First-principles data

MS2 run on orthorhombic Cd4P2I3 (Pbca) finished: cell parameter a = 12.587 Å, length of lattice vector b = 13.053 Å, unit-cell parameter c = 12.720 Å [experiment: a = 12.654, b = 12.89, c = 12.725 Å (diffraction, on the paper's own axes)]